Computed values

[PBE+SOC] ordered CsBr0.5I0.5 (space group #123), (110) slab, 15.5 Å film: conduction band minimum below the vacuum level = 1.44 eV
[PET-OMat-S (machine-learned potential)] cobalt nickel ruthenium silicide Co2NiRuSi8 (space group #139): K0 = 159 GPa
[GGA-PBE] β-silicon nitride (space group #176), (0001) slab, 7.3 Å film: surface energy σ = 2.69 J/m²; vs experiment: Si3N4 (phase not stated): mean surface energy 1.8 J/m² (powder, clean, not oxidised)
[GGA-PBE] TiGeO4 (space group Cmmm), (010) surface, 6.4 Å film: surface energy σ = 0.60 J/m²
[GGA-PBEsol] TiRuNiAl (space group P4mm): Debye temperature ΘD from the average sound velocity = 508.9 K
[r²SCAN+D4] CdZn5Se6 (space group P3m1): atomic volume = 23.4 Å³/atom
[PET-OMAD-S+D3(BJ) (machine-learned potential)] WMoS2Se2 (space group Pm): Voigt–Reuss–Hill shear modulus = 47.49 GPa, VRH Young's modulus = 117.8 GPa, Poisson's ratio (Voigt–Reuss–Hill average) = 0.241
[LDA (VWN)] 1T-tin disulfide, two-dimensional crystal, 3 layers: calculated E_gap = 1.29 eV; vs experiment: SnS2 (P-3m1): band gap 2.27 eV (monolayer)
[rev-vdW-DF2] TaNO (space group #12), (001) slab, 12.8 Å film: ionization potential (IP) = 6.27 eV
[PW91] Zn2SeTe (space group R3m) (remark: doubtful: it includes the strain energy of another functional's geometry): E_form = -0.58 eV per atom
[GGA-PBEsol] Nb2W2CN3 (space group #6), neutral H_i, 24-atom cell: near-Fermi-level density of states (DOS, window half-width ≈ 0.4 eV) = 0.275 states/eV per atom
[PET-OMat-S+D3(BJ) (machine-learned potential)] magnesium cadmium zinc telluride MgCd2Zn2Te5 (space group #160), (11-20) slab, 6.7 Å film: surface energy σ = 0.41 J/m²
[GGA-PBE] Co2NiCu3 intermetallic (space group #164): near-Fermi-level density of states (DOS, window half-width ≈ 0.4 eV) = 0.870 states/eV per atom, spin polarisation near the Fermi level = -61.09 %, largest local spin magnetic moment μ_spin = 1.652 μ_B
[GGA-PBEsol] InGaAlAs3 (space group P1), neutral In-on-As antisite (site 3 of 6), 24-atom cell (remark: doubtful): total spin magnetic moment of the cell = 0.102 μ_B, largest local spin magnetic moment μ_spin = 0.014 μ_B
[HSE06+D3(BJ)] Ga3AlP2As2 (space group #160), (11-20) slab, 9.8 Å film: ionization potential (IP) = 5.66 eV
[LAK] indium oxide (In2O3) (space group #12), (110) slab, 12.7 Å film: calculated E_gap = 1.55 eV; vs experiment: bulk In2O3 (bixbyite): band gap 2.7 eV (approximate, at zone centre, ARPES)
[PBEsol+D3(BJ)] bismuth oxytelluride (Bi2O2Te), slab cut parallel to the (101) plane, about 8 Å thick (on the ordered crystal's own axes), with La for the outermost Bi: ionization potential (IP) = 2.41 eV
[DFT-LDA] Sn4Pt4S8Te7Se (space group P3m1): near-Fermi-level density of states (DOS, window half-width ≈ 0.4 eV) = 0.378 states/eV per atom
[GGA-PBEsol] Ru8Ge2BP (space group #107): near-Fermi-level density of states (DOS, window half-width ≈ 0.4 eV) = 0.868 states/eV per atom
[GGA-PBE] FeB-type HfSi (space group Pnma): atomic volume = 17.2 Å³/atom; vs experiment: volume 16.97 Å³/atom (diffraction)
[GGA-PBE] C11b molybdenum disilicide, (001) slab, 15.7 Å film (remark: doubtful: it includes the strain energy of another functional's geometry): surface energy σ = 2.33 J/m²
[DFT-LDA] hafnium tantalum silicide HfTaSi4 (space group #11) (remark: doubtful: it includes the strain energy of another functional's geometry): E_form = -0.51 eV per atom
[GGA-PBEsol] hafnium zirconium titanium oxide Hf2ZrTiO8 (space group #82): atomic volume = 10.7 Å³/atom
[GGA-PBE] WSSe (space group #160), two-dimensional crystal, 1 layer: calculated minimum direct band gap = 1.811 eV; vs experiment: WSSe (alloy, P63/mmc): optical gap 1.77 eV (1 layer, micro-photoluminescence peak)